[r²SCAN] MgS (P6₃mc), Li_Mg center (site 4 of 4), sublattice concentration 1/24: cell parameter a = 4.002 angstrom, c-axis lattice parameter = 26.15 angstrom, average distance from the dopant site to its 4 nearest neighbors = 2.461 angstrom, relative change in volume per atom = -0.097 %
[r²SCAN] TaNb₂P₃ (C2), Mo_Nb center (site 1 of 3), doped with 8.33% molybdenum: cell parameter a = 4.701 angstrom, lattice parameter b = 11.43 angstrom, c-axis lattice parameter = 7.431 angstrom, average distance from the dopant site to its 6 nearest neighbors = 2.507 angstrom, relative change in volume per atom = -0.513 %
[PBE] Ti2ReRu (Fm-3m), Cr substituting for Re, 1 in 8: cell parameter a = 6.199 angstrom, average distance from the dopant site to its 8 nearest neighbors = 2.717 angstrom, relative change in volume per atom = -0.025 %
[PBE] PtGa₂ (I4/mmm), Pb_Ga center, (001)-oriented, in-plane biaxial strain of -0.8%, 1 of 16 sites doped: cell parameter a = 4.215 angstrom, c-axis lattice parameter = 6.259 angstrom, average distance from the dopant site to its 4 nearest neighbors = 2.744 angstrom, relative change in volume per atom = 2.794 %
[LDA] Si2GeSn (P-4m2), Bi substituting for Ge, under +2.4% of biaxial strain in the (001) plane, 1 in 8: cell parameter a = 4.144 angstrom, c-axis lattice parameter = 5.691 angstrom, average distance from the dopant site to its 4 nearest neighbors = 2.704 angstrom, relative change in volume per atom = 1.095 %
[PBEsol] HfTa2C3 (P-3m1): cell parameter a = 3.180 angstrom, c-axis lattice parameter = 7.786 angstrom, volumetric mass density = 14.04 g/cc, avg. NN distance rNN = 2.239 angstrom, shortest nearest-neighbor distance = 2.229 angstrom
[PBE] rock-salt ZrN (Fm3̄m): cell parameter a = 4.596 angstrom, volumetric mass density = 7.197 g/cc, avg. NN distance rNN = 2.298 angstrom, shortest nearest-neighbor distance = 2.298 angstrom [measured: a = 4.61 Å (rock salt), density = 7.09 g/cm³ (fcc)]
[r²SCAN] TiNi2In (Fm-3m): cell parameter a = 6.072 angstrom [measured: a = 6.098 Å (X-ray diffraction)]
[PBE] In₆GaSb₇ (R3m): cell parameter a = 4.652 angstrom, c-axis lattice parameter = 79.76 angstrom
[PBE] YSc₂InN₄ (Pmm2): cell parameter a = 3.304 angstrom, lattice parameter b = 4.677 angstrom, c-axis lattice parameter = 6.596 angstrom
[PBEsol] ScGaAs₂ (P3m1): cell parameter a = 4.109 angstrom, c-axis lattice parameter = 6.935 angstrom, volumetric mass density = 4.331 g/cc, avg. NN distance rNN = 2.499 angstrom, average bond length from Sc to its 4 closest atoms = 2.597 angstrom
[PBEsol] 6R-CaSi₂ (R3̄m), As_Si center (site 1 of 2), sublattice concentration 1/16: cell parameter a = 3.866 angstrom, c-axis lattice parameter = 29.82 angstrom, average distance from the dopant site to its 3 nearest neighbors = 2.443 angstrom, relative change in volume per atom = 0.608 %